alpha-Zn₃P₂ [#137], ε_biax = +1% in the (100) plane; DFT (PBEsol); mean atomic volume: 18 Å³ per atom [measured: unstrained Zn3P2 (P42/nmc): volume = 18.59 Å³/atom (diffraction)]
rhombohedral ordered YSc₀.₅Al₀.₅N₂ [#160]; PET-OMat-S+D3(BJ) (machine-learned potential); mean atomic volume: 12 Å³ per atom
orthorhombic Mo₃TiN₂ [#44]; DFT (PBEsol); mean atomic volume: 12 Å³ per atom
orthorhombic TiSnBa₂O₆ [#25]; rigid-ion Morse (force field) (remark: doubtful); mean atomic volume: 13 Å³ per atom
Sc3YN [Pm-3m]; DFT (LDA); mean atomic volume: 19 Å³ per atom
tetragonal Ga₃Ni₉C [#123], ε_biax = -0.75% in the (001) plane; DFT (PBE); mean atomic volume: 11 Å³ per atom
orthorhombic ordered W₀.₂₅Mo₀.₇₅Te₂ [#44]; r2SCAN+rVV10; mean atomic volume: 26 Å³ per atom
tetragonal AgCsO [#139], ε_biax = +1% in the (001) plane; PET-MAD-S 1.6 (machine-learned potential); mean atomic volume: 28 Å³ per atom [measured: unstrained AgCsO (I4/mmm): volume = 26.96 Å³/atom (diffraction)]
PbCdS2 [P4/mmm], at 1.5 GPa; MACE-MPA-0 (machine-learned potential); mean atomic volume: 23 Å³ per atom
rhombohedral LaAsAl₂O₆ [#155]; DFT (PBE); mean atomic volume: 11 Å³ per atom
ZrSi2O6 [C2], +2% uniaxial strain along [100]; PET-OMAD-S (machine-learned potential); mean atomic volume: 16 Å³ per atom
cubic InN [#216], P = 3 GPa; DFT (PBEsol); mean atomic volume: 15 Å³ per atom [measured: InN (P63mc) at ambient pressure: volume = 15.39 Å³/atom (diffraction)]
27R-SiC, ε_biax = -1% in the (0001) plane; PET-OMat-S (machine-learned potential); mean atomic volume: 10 Å³ per atom [measured: unstrained SiC (27-layer polytype, R3m): volume = 10.34 Å³/atom (diffraction)]
WRe7 [Pmmm]; PW91; mean atomic volume: 15 Å³ per atom
HfGeO4 [I41md]; SevenNet-l3i5 (machine-learned potential); mean atomic volume: 11 Å³ per atom [measured: HfGeO4 (I41/a): volume = 10.34 Å³/atom (diffraction)]
orthorhombic ordered CuIn₀.₅Al₀.₅O₂ [#44], ε_biax = -2% in the (100) plane; DFT (PBEsol); mean atomic volume: 12 Å³ per atom